Calculated properties

| Crystal | Space group | Theory | Elastic constant C44 [GPa] | Poisson's ratio (Hill average) | experimental value |
|---|---|---|---|---|---|
| β-brass (CuZn) | Pm-3m | r2SCAN | 96.34 | 0.366 | C44 = 82.4 GPa (experiment), Poisson's ratio = 0.356 (298 K, adiabatic, Hill average of single-crystal elastic constants, ultrasonic) |